Calculated properties

K2LiAlAs2 [P-4m2] | r2SCAN+rVV10 | bulk modulus B 33 GPa
CaHf8Sn7S24 [Pm, monoclinic] | r2SCAN+rVV10 | bulk modulus B 37 GPa
ZnSnN2 (zinc tin nitride) [P-4m2, tetragonal] | DFT-r2SCAN | bulk modulus B 154 GPa
IrSiP [Pmn21, orthorhombic] | DFT-r2SCAN | bulk modulus B 202 GPa
Sc2Sn3Cl12 [Pm] | r2SCAN+rVV10 | bulk modulus B 15 GPa
LiZrIrSi [F-43m, cubic] | DFT-PBEsol | bulk modulus B 171 GPa
Ba5In3HfTa3O18 [C2/m] | DFT-r2SCAN | bulk modulus B 164 GPa
ZnH(OH) [P3m1] | r2SCAN+rVV10 | bulk modulus B 44 GPa
MnGa [Pnma, orthorhombic] | DFT-r2SCAN | bulk modulus B 87 GPa
Pr2ZrS5 [Pnma, orthorhombic] | r2SCAN+rVV10 | bulk modulus B 85 GPa
Pb2O3 (lead sesquioxide) [R-3, rhombohedral] | DFT-r2SCAN | bulk modulus B 35 GPa
CsBa3Ge4 [Pmmn, orthorhombic] | DFT-r2SCAN | bulk modulus B 24 GPa
Ta7Ni18Pd3 [Pmmn, orthorhombic] | DFT-r2SCAN | bulk modulus B 240 GPa
Ba8Sr7Ca8GdTaMo7O48 [P1] | DFT-r2SCAN | bulk modulus B 121 GPa
Zr2WOs3 [R-3m] | DFT-r2SCAN | bulk modulus B 260 GPa
ThCo3Si2 [P6/mmm, hexagonal] | DFT-r2SCAN | bulk modulus B 170 GPa
YAgTe2 [P-3m1] | r2SCAN+rVV10 | bulk modulus B 31 GPa
KBa2O(PO4) [I4/mcm, tetragonal] | DFT-r2SCAN | bulk modulus B 65 GPa
ErY2CuO6 [P-1, triclinic] | DFT-r2SCAN | bulk modulus B 157 GPa
orthorhombic dicalcium silicide | DFT-r2SCAN | bulk modulus B 39 GPa
CuGeO3 [C2/m] | r2SCAN+U+rVV10 | bulk modulus B 80 GPa; vs observed: CuGeO3 (Pmma): bulk modulus = 40 GPa (energy-dispersive synchrotron X-ray diffraction)
CsTa8Te12 [P-1] | r2SCAN+rVV10 | bulk modulus B 32 GPa
CuMgF6 [P-1, triclinic] | r2SCAN+rVV10 | bulk modulus B 49 GPa
ordered Hf0.5Zr1.5Pd [P4mm, tetragonal] | DFT-r2SCAN | bulk modulus B 126 GPa